Calculated properties

PBEsol run on In4AlN3Sb2 [Imm2] finished: electronic density of states near the Fermi level (within about 0.2 eV) = 0.181 states/eV per atom
LDA run on Pb2Cd3S4Se [R3m] finished: hole effective mass (harmonic mean over directions) = 0.383 m₀
r²SCAN+D4 run on C10H2I2O2S2 [P21/c], at 4.5 GPa (remark: doubtful) finished: electron band mass = 2.57 m₀
rigid-ion Morse (force field) run on LiNbO3-type zinc metatitanate [R3c], +1.2% [0001] uniaxial strain finished: strain energy = 1.370 meV/atom, uniaxial stress σ (positive in tension) = 3.606 GPa
LDA run on YNi2P2 [P4/nmm] finished: cell volume per atom = 14 Å³ per atom
OFR2 run on Co-Rh compound CoRh [Pnma] (remark: doubtful: it includes the strain energy of another functional's geometry) finished: ΔHf = 0.1 eV atom⁻¹
HSE06 run on Hf7AlN2 [Fm-3m], on the lattice of Ti7AlN2 finished: bulk modulus B = 364 GPa
PBEsol run on Yb-Ni-In compound YbNiIn2 [Cmcm], -3% [010] uniaxial strain finished: electronic density of states near the Fermi level (within about 0.2 eV) = 2.048 states/eV per atom, strain energy = 4.392 meV/atom, uniaxial stress σ (positive in tension) = -2.585 GPa
PET-OMat-S (machine-learned potential) run on CsIrS2 (cesium iridium sulfide) [P63/mmc] finished: G_VRH = 33.98 GPa, modulus of elasticity (Hill average) = 86.19 GPa, c11 = 135.8 GPa, c12 = 45.95 GPa, c13 = 36.44 GPa, c33 = 74.88 GPa
WC run on L10 CoPt [P4/mmm], -2.25% biaxial strain in the (001) plane, other dimensions held finished: electronic density of states near the Fermi level (within about 0.2 eV) = 0.997 states/eV per atom, mean magnitude of the group velocity on the Fermi surface = 4.188 10⁵ m/s, spin polarisation in the vicinity of the Fermi level = -55.17 %, highest spin magnetic moment among all atomic sites = 1.748 μ_B [experiment: CoPt (P4/mmm): ordered moment = 1.7 μB (for Co, on a powder)]
r2SCAN run on Pb5STe4 [R-3m], (11-20)-plane biaxial strain: +2.25%, cell clamped out of plane finished: electron band mass = 0.16 m₀
r2SCAN run on K2PbMnV2O8 [P-3m1] (remark: doubtful) finished: hole effective mass (harmonic mean over directions) = 6.160 m₀
r2SCAN run on Ca-Co-Ni-Sn compound CaCoNiSn2 [I-4m2] (remark: without LO-TO splitting) finished: highest Γ-point phonon frequency = 241 cm⁻¹
MACE-MPA-0 (machine-learned potential) run on gamma titanium monoaluminide, +1% [001] uniaxial strain finished: strain energy = 0.485 meV/atom, uniaxial stress σ (positive in tension) = 0.972 GPa
HSE06 run on La-Ir-Rh-Au compound La4IrRh3Au2 [Cm] finished: computed Eg = 0.0 eV
SevenNet-0 (machine-learned potential) run on Ti3CrC4 [R-3m] finished: bulk modulus B = 285 GPa
PBEsol run on CuHg2GaSe3S [Cc] finished: energy measured from that of the Cm ordering with an unlike-pair fraction of 67% = -1.026 meV/atom
r2SCAN run on In5AlAs4Sb2 [P3m1] finished: G_VRH = 26.63 GPa, modulus of elasticity (Hill average) = 68.54 GPa, c11 = 92.36 GPa, c12 = 36.11 GPa, c13 = 29.95 GPa, c33 = 105.6 GPa
r2SCAN run on Ni-Au-In compound Ni2AuIn [P4/mmm], ε_biax = +0.75% in the (100) plane finished: lattice parameter c = 3.612 Å, density = 12.28 g cm⁻³, mean nearest-neighbour (NN) spacing = 2.686 Å, smallest first-neighbour distance of indium = 2.686 Å, maximum first-shell bond length around indium = 2.834 Å, strain perpendicular to the (100) plane = -0.808 %
PBEsol run on Ga5Sb3As2 [C2] finished: cell volume per atom = 26 Å³ per atom
HSE06 run on GaAl4Sb5 (gallium aluminum antimonide) [I-4m2] finished: cell volume per atom = 29 Å³ per atom
HSE06 run on LaHfSbO6 [P312], ε_biax = +0.5% in the (11-20) plane finished: computed minimum direct band gap = 5.260 eV, median ħω of optical transitions = 10.92 eV, strain energy = 0.354 meV/atom, half-trace of the in-plane stress tensor (compression negative) = 1.017 GPa
PBEsol run on Ti6O (titanium oxide) [P-31c], (0001)-plane biaxial strain: +2%, cell clamped out of plane finished: electronic density of states near the Fermi level (within about 0.4 eV) = 0.891 states/eV per atom, strain energy = 11.40 meV/atom, half-trace of the in-plane stress tensor (compression negative) = 6.080 GPa
r²SCAN+D3(BJ) run on GaSeS [P-1] finished: G_VRH = 14.18 GPa, modulus of elasticity (Hill average) = 37.22 GPa, Poisson's ratio (Voigt–Reuss–Hill average) = 0.312